DFT results

LDA gives a neutral Ga-on-In antisite (site 2 of 2) in In2GaAs3 [P3m1] (24-atom cell, from the pure elements) (remark: doubtful: it includes the strain energy of another functional's geometry) a defect formation enthalpy ΔH_f of -0.11 eV.
PET-OMAD-S (machine-learned potential) gives Hg3Zn3Se3Te2S [P31m] a v_t (polycrystal) of 1.607 km/s and a Debye temperature from elastic constants of 180.1 K.
MEAM (force field) gives the MnFe5(100) surface [P2/m] (9.6 Å film) a specific surface energy of 2.32 J/m2.
GGA-PBE gives the 6H-zinc monosulfide(10-10) surface (11.1 Å film) an electron affinity (EA) of 4.20 eV. As measured, ZnS (cubic, F-43m) has an electron affinity of 3.9 eV (298 K).
LDA predicts that the bcc indium metal(110) surface (13.2 Å film) (remark: doubtful: it includes the strain energy of another functional's geometry) has a specific surface energy of 0.50 J/m2. Experiment gives In (I4/mmm) a mean surface energy of 0.63 J/m² (generally measured just below melting point).
LDA predicts that HfZrSi2O8 [I-4m2] has a volume per atom of 10.6 Å³ per atom.
GGA-PBE predicts that TiCoSi [Pnma] has a heat of formation of -0.81 eV/atom.
PBE+D3(BJ) gives a 2D form of rhombohedral diantimony triselenide [R-3m] (3 layers) an ionization energy of 5.08 eV. Experiment gives Sb2Se3 (orthorhombic, Pbnm setting, Pnma) an ionisation energy of 5.13 eV ((100) face, XPS valence band edge and secondary electron cut-off).
GGA-PBE predicts that neutral antisite Sr on the Ba sublattice in BaSrZrNbO6 [F-43m] (40-atom cell) (remark: doubtful) has a density of states N(E) averaged over approximately E_F ± 0.4 eV of 0.195 states/eV per atom.
MACE-MPA-0 (machine-learned potential) predicts that Hf3Mo2WN6 [P3] has a Voigt–Reuss–Hill shear modulus of 42.57 GPa, an aggregate Young's modulus Y (VRH) of 120.6 GPa, a Γ-point frequency of the computational cell's topmost phonon branch of 511.1 cm-1, a mixing energy relative to HfWN2 and HfMoN2 in the P-6 structure of 2.853 meV atom⁻¹ and a ν_H of 0.416.
r²SCAN gives CuAu-ordered GaAlAs2 [P-4m2] a calculated VBM–CBM gap of 1.47 eV.
GGA-PBEsol predicts that CdZn3Te4 [Pm] has a volume per atom of 29.4 Å³ per atom.
GGA-PBE predicts that the InCu3O2(100) surface [P2] (9.1 Å film) has a work function φ of 3.94 eV.
LDA gives Mn2Al2PbGe [P4mm] a unit-cell parameter a of 3.976 angstrom and a lattice constant c of 5.941 angstrom.
HSE06@PBE predicts that a sheet of 1T-HfS2 [P-3m1] (4 layers) has an electron affinity (EA) of 4.86 eV.
GGA-PBEsol predicts that the α-cristobalite silicon(IV) oxide(001) surface (21.1 Å film) has a specific surface energy of 2.05 J/m2. Experiment gives SiO2 (phase not stated) a mean surface energy of 0.287 J/m² (surface free energy in vacuo).
BLYP+D3 gives a 2D form of Zn2PBr [R3m] (1 layer) a cleavage energy of 0.45 J/m2.
PBE+D3 predicts that orthorhombic cupric telluride has a density of states N(E) averaged over approximately E_F ± 0.4 eV of 0.370 states/eV per atom.
HSE06 predicts that the 2H-gallium monoarsenide(11-20) surface (4.0 Å film) has an ionization energy of 5.92 eV. When GaAs (phase not stated) is measured, the ionisation energy is 5.47 eV (photothreshold).
PBE+D3(BJ) predicts that W3S5Se [Cm] has a unit-cell parameter a of 16.50 angstrom, a cell length b of 3.177 angstrom, a lattice constant c of 6.371 angstrom, a theoretical density of 8.210 g/cc, a nearest-neighbor distance averaged over all atoms of 2.420 angstrom and a β angle of the conventional unit cell of 106.6 °.
r²SCAN predicts that Ba2SrCo3O6 [C2] has a magnetic moment of 0.75 μ_B/atom.
SevenNet-l3i5 (machine-learned potential) predicts that AgCl [P63mc] has a heat of formation of -0.48 eV/atom. As measured, AgCl (cubic, Fm-3m) has a formation enthalpy of -127 kJ/mol, or -0.6581 eV/atom (298 K).
MACE-MPA-0 (machine-learned potential) predicts that ZrV2N3 [P-3m1] has a volume per atom of 9.8 Å³ per atom.
WC predicts that the InSn(010) surface [C2/m] (6.8 Å film) has a work function φ of 3.89 eV.
GGA-PBE gives a 2D form of PbSnSeS2 a calculated VBM–CBM gap of 0.00 eV.
HSE06+D4 gives the LiCuS(101) surface [P4_2/mmc] (12.7 Å film) a calculated VBM–CBM gap of 2.17 eV. In the lab, LiCuS (phase not stated) shows an optical gap of 2.0 eV (indirect transition assumed, sputtered film, optical transmission and reflection).
GGA-PBE predicts that the TaTiRu2(110) surface [P4/mmm] (6.6 Å film) has a work function φ of 4.56 eV.
GGA-PBE gives a neutral Zn vacancy (site 4 of 7) in MgZn7O8 [P3m1] (48-atom cell) (remark: doubtful: the moment doesn't fit the electron count, so bands are partly filled on this k-mesh) a net spin magnetisation per cell of 1.601 μB and a largest atomic spin magnetic moment of 0.309 μB.
EAM (force field) gives FeCo2Ni3 [P4mm] a softest optical mode frequency at q = 0 (negative if unstable) of 106.9 cm-1.
LDA predicts that a (001)-oriented film of Sr2VO4 (about 13 Å thick, with Pb for the outermost Sr) has a density of states N(E) averaged over approximately E_F ± 0.2 eV of 0.401 states/eV per atom, an electron spin polarization in an energy window around E_F of 81.92 % and a largest atomic spin magnetic moment of 0.545 μB.
GGA-PBEsol predicts that Al5Ga3C2O8 [P1] has a theoretical density of 3.535 g/cc, a nearest-neighbor distance averaged over all atoms of 1.823 angstrom, a unit-cell parameter a of 5.222 angstrom, a cell length b of 5.226 angstrom, a lattice constant c of 9.219 angstrom and an average distance from Al to its 4 nearest neighbors of 1.842 angstrom.
MACE-MPA-0+D3(BJ) (machine-learned potential) gives a 2D form of Bi2InSbTe6 [Pm] (1 layer) a heat of formation of -0.13 eV/atom.